SevenNet-0 (machine-learned potential) gives rhombohedral Hf2V3Co (R-3m, No. 166) an elastic constant C44 of 19.00 GPa, a Poisson's ratio (Hill average) of 0.437, a longitudinal speed of sound in a polycrystal of 4.377 km/s, a transverse speed of sound in a polycrystal of 1.462 km/s and an elastic Debye temperature of 197.4 K.

HSEsol gives cubic Rb2AuBr (Fm-3m, No. 225) a calculated band gap of 3.66 eV.

PBEsol+DMFT gives orthorhombic distrontium cuprate (Immm, No. 71) (ε = +2% along [001], all other strain components zero) (remark: doubtful: the run may have ended in a false, metastable or unconverged electronic or spin state) a largest lasting moment of a d shell in the paramagnet of 0.161 μB and a mass enhancement of the quasiparticles of 1.695.

When GaAl2N3 (alloy, P63mc) is measured, the band gap is 4.87 eV (film, optical transmittance and reflectance). HSE06 hybrid DFT gives GaAl2N3 (I4/mmm) (-1.6% biaxial strain in the (001) plane) a calculated smallest direct gap of 5.181 eV.

r²SCANh gives tetragonal AgZn2InO4 (I-42m, No. 121) (ε = -3% along [110], all other strain components zero) a calculated band gap of 0.88 eV.

DFT (PBEsol) predicts that chalcopyrite copper indium diselenide has a lowest optical phonon at the zone centre (negative if imaginary) of 56.34 cm⁻¹.

r2SCAN meta-GGA predicts that monoclinic Ca2O2Br2Cl (Cm, No. 8) has a density of states within about 0.4 eV of the Fermi level of 0.371 states/eV per atom and a highest zone-centre vibration of the computed cell of 1092 cm⁻¹.

DFT (PBEsol) gives tetragonal In2Au4PBi (I4/mmm, No. 139) a formation energy of 0.03 eV/atom.

TPSSh gives tetragonal BeCdSi2As4 (I-4, No. 82) (uniaxially strained by -2.25% along [001]) a calculated smallest direct gap of 1.774 eV, an energy relative to the unstrained cell of 2.670 meV/atom and a uniaxial stress, positive in tension of -1.693 GPa.

DFT-LDA gives orthorhombic Co3NiV2Si6 (Fmm2, No. 42) (remark: doubtful: it includes the strain energy of another functional's geometry) an energy of mixing from Co2VSi3 and Ni2VSi3 in the P-4m2 structure of -28.18 meV/atom.

DFT (PBEsol) gives rhombohedral NaSbSSe (R3m, No. 160) a formation energy of -0.63 eV/atom.

r²SCAN+D3(BJ)-ATM gives tetragonal LiAg4Br5 (I4/m, No. 87) a mean electron effective mass of 0.25 m_e.

r2SCAN meta-GGA predicts that orthorhombic Hf2Ti2CN3 (Pmm2, No. 25) has a density of states within about 0.2 eV of the Fermi level of 0.357 states/eV per atom.

HSE06 hybrid DFT predicts that Cd3Zn3SeTe5 (P3m1) (at 0.5 GPa) has a calculated smallest direct gap of 1.192 eV.

PET-OMat-S (machine-learned potential) gives orthorhombic LaYCo (Immm, No. 71) a lowest optical phonon at the zone centre (negative if imaginary) of 38.50 cm⁻¹.

MACE-MPA-0 (machine-learned potential) gives In3GaP3Sb (Pmm2) an elastic Debye temperature of 249.4 K.

In experiments on unstrained CuScS2 (P3m1), the band gap is 1.8 eV (optical absorption). DD-PBE0 gives tetragonal CuScS2 (I-42d, No. 122) (shear strain of +3.38% between the [001] and [110] directions) a calculated band gap of 2.01 eV.

AM05 predicts that titanite-type CaGe2O5 (C2/c) (-1% uniaxial strain along [010]) has a calculated smallest direct gap of 2.901 eV.

In experiments on SnS2 (P-3m1), the smallest direct gap is 2.88 eV (CdI2 type, single crystal, forbidden direct transitions, optical absorption). rVV10 gives 2H-tin disulfide a calculated smallest direct gap of 1.155 eV.

PET-OMAD-S (machine-learned potential) predicts that orthorhombic TlLiCu2Br4 (I222, No. 23) has a volume of 26.6 Å³/atom.

DFT (PBEsol) predicts that tetragonal GaAl3N4 (P-4m2, No. 115) (ε_biax = +2% in the (100) plane) has a lowest optical phonon at the zone centre (negative if imaginary) of 178.0 cm⁻¹, a mean lattice thermal conductivity at 300 K of 95.67 W/(m K), a lattice thermal conductivity across the c axis at 300 K of 114.8 W/(m K), a lattice thermal conductivity along the c axis at 300 K of 57.52 W/(m K) and a mean lattice thermal conductivity at 300 K with a single isotope of each element of 98.62 W/(m K).

DFT (PBEsol) predicts that rhombohedral Pb5S3Se2 (R-3m, No. 166) (uniaxially strained by -4.5% along [0001]) has an energy relative to the unstrained cell of 8.256 meV/atom and a uniaxial stress, positive in tension of -2.084 GPa.

DFT (PBEsol) gives cubic TiIrCoAl (F-43m, No. 216) a volume of 13.2 Å³/atom.

HSE12s predicts that FeCd2Ag (P4/mmm) (+2% biaxial strain in the (001) plane) (remark: doubtful) has a lowest optical phonon at the zone centre (negative if imaginary) of 73.05 cm⁻¹.